First-principles data

At the GW (G0W0 from PBE) level, IrPbNaH6 (space group F-43m) shows a calculated smallest valence-to-conduction band gap at the same k-point of 3.029 eV.

At the HSE06 level, the (11-20) face of HfGa2CdO6 (space group P-3m1) (slab thickness = 6.8 Å) shows a calculated smallest valence-to-conduction band gap at the same k-point of 3.332 eV.

According to SCAN+rVV10, BaNa2SiSe4 (space group I-42m) has a calculated smallest valence-to-conduction band gap at the same k-point of 2.656 eV.

According to HSE12s, BeNaP (space group P-6m2) has a calculated smallest valence-to-conduction band gap at the same k-point of 2.262 eV.

According to SOGGA, a two-dimensional (2D) nanosheet of TiZrHf2Se8 (space group P2) (thickness of 2 layers) (remark: doubtful: the gap is so narrow that the bands may be crossed or inverted) has a calculated smallest valence-to-conduction band gap at the same k-point of 0.101 eV.

According to HSE06, the (11-20) face of LaLuO3 (lanthanum lutetium oxide) (space group P63/mmc) (slab thickness = 5.7 Å) has a calculated smallest valence-to-conduction band gap at the same k-point of 3.721 eV. Experiment gives bulk LaLuO3 (perovskite, Pnma) an optical gap of 5.6 eV.

At the HSE03 level, the (0 1 0) face of ZnBeTe2 (space group Pmc21) (slab thickness = 14.3 Å) shows a calculated smallest valence-to-conduction band gap at the same k-point of 2.576 eV.

According to vdW-DF3-opt2, BaIn2Te4 (space group P4/nbm) has a calculated smallest valence-to-conduction band gap at the same k-point of 0.895 eV.

At the HSE12 level, IrBiTe (space group P213) shows a calculated smallest valence-to-conduction band gap at the same k-point of 1.463 eV.

According to PBEsol, AlGa2P3 (space group C2) has a calculated smallest valence-to-conduction band gap at the same k-point of 1.513 eV.

According to PBEsol, the (0 0 1) face of SnO2 (tin dioxide) (space group Fd-3m) (slab thickness = 6.7 Å) has a calculated smallest valence-to-conduction band gap at the same k-point of 1.217 eV. Experimentally, bulk SnO2 (tetragonal, P42/mnm) has a band gap of 3.6 eV.

According to HSE06, the (0 1 0) face of Ga2In2BAs5 (space group Cm) (slab thickness = 4.0 Å) has a calculated smallest valence-to-conduction band gap at the same k-point of 2.123 eV.

According to BLYP, the (001) surface of CsO4Br (space group I41/amd) (11.1 Å film) has a calculated smallest valence-to-conduction band gap at the same k-point of 3.833 eV.

According to r2SCAN, the (11-20) face of NaO (sodium peroxide) (space group P63/mmc) (slab thickness = 5.5 Å) has a calculated smallest valence-to-conduction band gap at the same k-point of 2.203 eV.

According to HSE12+SOC, a (100) film of Na2Tl3Br5 (about 13 Å thick (on the ordered crystal's own axes), with In for the outermost Tl) has a calculated smallest valence-to-conduction band gap at the same k-point of 3.437 eV.

According to r2SCAN, the (11-20) face of Hg2CdMgTe4 (space group R3m) (slab thickness = 11.5 Å) has a calculated smallest valence-to-conduction band gap at the same k-point of 1.226 eV.

At the HSE06 level, the (10-10) face of RhAuO2 (space group P63/mmc) (slab thickness = 5.3 Å) shows a calculated smallest valence-to-conduction band gap at the same k-point of 1.228 eV.

At the HSE03 level, the (1 0 0) face of K2CsAsO4 (space group I-42m) (slab thickness = 9.6 Å) shows a calculated smallest valence-to-conduction band gap at the same k-point of 4.100 eV.

At the HSE03 level, the (010) surface of Hg2Zn3Se4Te (space group R3m) (6.3 Å film) shows a calculated smallest valence-to-conduction band gap at the same k-point of 1.788 eV.

At the r2SCAN level, the (0 1 0) face of SnAuSbTe3 (space group P21/m) (slab thickness = 6.4 Å) shows a calculated smallest valence-to-conduction band gap at the same k-point of 0.728 eV.

At the HSE12s level, the (1 0 0) face of BiBa4I5 (space group Immm) (slab thickness = 5.2 Å) shows a calculated smallest valence-to-conduction band gap at the same k-point of 1.931 eV.

At the HSE06+D3 level, Bi2Sb4STe8 (space group Cm) shows a calculated smallest valence-to-conduction band gap at the same k-point of 0.493 eV.

According to r2SCAN, a (100) slab of Al2BP3 (film thickness ~7 Å, plane indexed on the ordered lattice) has a calculated smallest valence-to-conduction band gap at the same k-point of 1.119 eV.

At the TASK level, IrPS3Se (space group C2/m) shows a calculated smallest valence-to-conduction band gap at the same k-point of 2.050 eV.

At the HSE06 level, Zn2HgSSe2 (space group Imm2) shows a calculated smallest valence-to-conduction band gap at the same k-point of 1.377 eV.

At the r2SCAN level, the (010) surface of GeO2 (space group Pna21) (14.3 Å film) shows a calculated smallest valence-to-conduction band gap at the same k-point of 2.872 eV. As measured, bulk GeO2 (rutile, P42/mnm) has a band gap of 4.68 eV.

At the LAK level, AlGeO3 (space group P-31m) shows a calculated smallest valence-to-conduction band gap at the same k-point of 4.505 eV.

According to r2SCAN, GaRbSbH (space group P3m1) has a calculated smallest valence-to-conduction band gap at the same k-point of 1.044 eV.

According to mTASK, PbF3 (space group Fm-3m) has a calculated smallest valence-to-conduction band gap at the same k-point of 4.037 eV.

According to PBEsol, the (11-20) face of PdBaO3 (space group P63mc) (slab thickness = 5.7 Å) has a calculated smallest valence-to-conduction band gap at the same k-point of 1.583 eV.

At the HISS level, the (1 1 0) face of ordered AlP0.5As0.5 (space group I-42d) (slab thickness = 5.9 Å) shows a calculated smallest valence-to-conduction band gap at the same k-point of 1.233 eV.

At the HSE12s level, a two-dimensional (2D) nanosheet of SiSbTe3 (space group R-3) (thickness of 4 layers) shows a calculated smallest valence-to-conduction band gap at the same k-point of 1.052 eV. Experiment gives bulk SiSbTe3 (R-3) a band gap of 0.6 eV (powder, optical absorption edge).